Q: What does r2SCAN give for K2SnSeTe (P21/m)?
A: The lattice parameter a is 9.202 Å, the cell parameter along the b axis is 4.480 Å, the unit-cell edge length c is 9.788 Å, the density is 3.400 g/cm^3, the average distance from each atom to its closest neighbor is 2.942 Å and the lattice angle β of the conventional cell is 102.4 °.

Task: estimate the r2SCAN result for SnGe2SiO8 (C2/m).
Answer: lattice parameter a 8.781 Å, cell parameter along the b axis 5.852 Å, unit-cell edge length c 4.471 Å, density 6.073 g/cm^3, average distance from each atom to its closest neighbor 1.841 Å and lattice angle β of the conventional cell 91.04 °

Task: estimate the HSE06+D3 result for Sb2S2Se (R-3m) (at 1 GPa).
Answer: lattice parameter a 3.896 Å, unit-cell edge length c 27.96 Å, density 5.240 g/cm^3, average distance from each atom to its closest neighbor 2.705 Å, minimum distance from S to its nearest neighbors 2.645 Å and largest S–ligand distance in the first coordination shell 2.645 Å

Task: estimate the r2SCAN result for hexagonal Fe<sub>3</sub>Sn ([1-100] axis strained uniaxially by -0.5%).
Answer: lattice parameter a 5.464 Å, unit-cell edge length c 4.356 Å, density 8.412 g/cm^3, average distance from each atom to its closest neighbor 2.540 Å, minimum distance from Sn to its nearest neighbors 2.736 Å and largest Sn–ligand distance in the first coordination shell 2.782 Å
As measured, unstrained Fe3Sn (Ni3Sn type (D0_19), P63/mmc) has a = 5.458, c = 4.361 Å (X-ray diffraction).

Q: What does r2SCAN give for CsRbTe (P4/nmm) ((001) biaxial strain, ε = -3%)?
A: The lattice parameter a is 6.001 Å, the unit-cell edge length c is 9.008 Å, the density is 3.542 g/cm^3, the average distance from each atom to its closest neighbor is 3.729 Å, the minimum distance from Rb to its nearest neighbors is 3.682 Å and the largest Rb–ligand distance in the first coordination shell is 3.682 Å.

Task: estimate the r2SCAN result for zinc orthosilicate-II.
Answer: lattice parameter a 7.012 Å, unit-cell edge length c 6.442 Å, density 4.673 g/cm^3 and average distance from each atom to its closest neighbor 1.730 Å
In experiments on it, a = 7.007, c = 6.464 Å (diffraction structure refinement). In experiments on Zn2SiO4 (willemite, R-3), the density is 3.9 g/cm³.

Task: estimate the r2SCAN result for HfZr<sub>2</sub> (P-62m).
Answer: lattice parameter a 5.594 Å, unit-cell edge length c 5.119 Å, density 8.641 g/cm^3 and average distance from each atom to its closest neighbor 3.164 Å

Q: What does r2SCAN give for Pt<sub>3</sub>Au (P4/mmm)?
A: The lattice parameter a is 2.813 Å, the unit-cell edge length c is 7.997 Å, the density is 20.53 g/cm^3 and the average distance from each atom to its closest neighbor is 2.781 Å.

Q: What does r2SCAN give for Mo<sub>3</sub>AlGa<sub>2</sub>Sb<sub>3</sub> (Fmm2) ((100) biaxial strain, ε = -2.4%)?
A: The lattice parameter a is 4.937 Å, the cell parameter along the b axis is 14.32 Å, the unit-cell edge length c is 8.396 Å, the density is 9.169 g/cm^3, the average distance from each atom to its closest neighbor is 2.722 Å and the minimum distance from Sb to its nearest neighbors is 2.711 Å.

Q: What does HSE06 give for silver aluminium diselenide (AgAlSe<sub>2</sub>) (R-3m)?
A: The lattice parameter a is 3.748 Å, the unit-cell edge length c is 22.99 Å, the density is 5.216 g/cm^3 and the average distance from each atom to its closest neighbor is 2.498 Å.
When AgAlSe2 (chalcopyrite, I-42d) is measured, the density is 5.07 g/cm³ (X-ray).

Q: What does r2SCAN give for In4As3Sb (R3m) (-1.5% biaxial strain in the (0001) plane)?
A: The lattice parameter a is 4.333 Å, the unit-cell edge length c is 43.55 Å, the density is 5.668 g/cm^3, the average distance from each atom to its closest neighbor is 2.657 Å, the minimum distance from As to its nearest neighbors is 2.632 Å and the largest As–ligand distance in the first coordination shell is 2.651 Å.

Task: estimate the r2SCAN result for ordered Sr<sub>0.5</sub>Ca<sub>0.5</sub>AuGa (P-3m1) ([1-100] axis strained uniaxially by +1.5%).
Answer: lattice parameter a 4.620 Å, unit-cell edge length c 7.636 Å, density 7.856 g/cm^3, average distance from each atom to its closest neighbor 2.849 Å, minimum distance from Au to its nearest neighbors 2.642 Å and largest Au–ligand distance in the first coordination shell 2.678 Å